Compound, Symmetry, System, measured, Functional, Remark, Result
L11 NiCu, -, "biaxially strained by -3.6% in the (0001) plane, cell otherwise fixed", -, DFT (LDA), -, D(E) averaged from about 0.2 eV below to about 0.2 eV above EF 0.738 states/eV per atom; Fermi velocity averaged over the Fermi surface 3.994 10⁵ m/s
InCu3O2, R-3m, -, -, DFT-PBEsol, -, D(E) averaged from about 0.2 eV below to about 0.2 eV above EF 0.076 states/eV per atom
Li2FeCoP2, P-4m2, -, -, r2SCAN+rVV10, "doubtful: the average over energy may be far from the value at the Fermi level itself, and can even change the other way", D(E) averaged from about 0.2 eV below to about 0.2 eV above EF 0.217 states/eV per atom
TaTiRu2, P4/mmm, "+1.5% shear, axes [110] and [001]", -, DFT-PBE, doubtful, D(E) averaged from about 0.2 eV below to about 0.2 eV above EF 0.885 states/eV per atom
Zr2CSi, Pmmn, at 4.5 GPa, -, DFT-PBE, -, D(E) averaged from about 0.2 eV below to about 0.2 eV above EF 0.268 states/eV per atom
β-tungsten diphosphide, -, "biaxially strained by +1% in the (100) plane, cell otherwise fixed", -, DFT-PBE, -, D(E) averaged from about 0.2 eV below to about 0.2 eV above EF 0.186 states/eV per atom; total energy per atom referenced to zero strain 4.273 meV atom⁻¹; average in-plane stress (tensile positive) 4.554 GPa
Fe2SbPSe6, -, "2D slab, +6% equibiaxial in-plane strain", -, DFT (LDA), -, D(E) averaged from about 0.2 eV below to about 0.2 eV above EF 0.858 states/eV per atom; spin polarization near the Fermi level -69.74 %; highest spin moment of any atom 0.779 Bohr magnetons
TaMo2Si6, C222, -, -, DFT-PBE, -, D(E) averaged from about 0.2 eV below to about 0.2 eV above EF 0.299 states/eV per atom
niobium phosphide, P-6m2, -, -, PW91, -, D(E) averaged from about 0.2 eV below to about 0.2 eV above EF 0.278 states/eV per atom
CoAl3, P4/mmm, uniaxial strain ∥ [100]: +1.2%, -, WC, -, D(E) averaged from about 0.2 eV below to about 0.2 eV above EF 0.470 states/eV per atom; Fermi velocity averaged over the Fermi surface 5.628 10⁵ m/s
HfTi4N5, Immm, P = 8 GPa, -, DFT-PBE, -, D(E) averaged from about 0.2 eV below to about 0.2 eV above EF 0.399 states/eV per atom
MnCoGe, P6_3/mmc, "biaxially strained by +2% in the (0001) plane, cell otherwise fixed", "MnCoGe (hexagonal Ni2In-type, P63/mmc): ordered moment = 2.4 μB (for Mn, NMR)", DFT-PBEsol, -, D(E) averaged from about 0.2 eV below to about 0.2 eV above EF 0.773 states/eV per atom; spin polarization near the Fermi level -7.11 %; highest spin moment of any atom 2.628 Bohr magnetons; total energy per atom referenced to zero strain 13.77 meV atom⁻¹; average in-plane stress (tensile positive) 9.238 GPa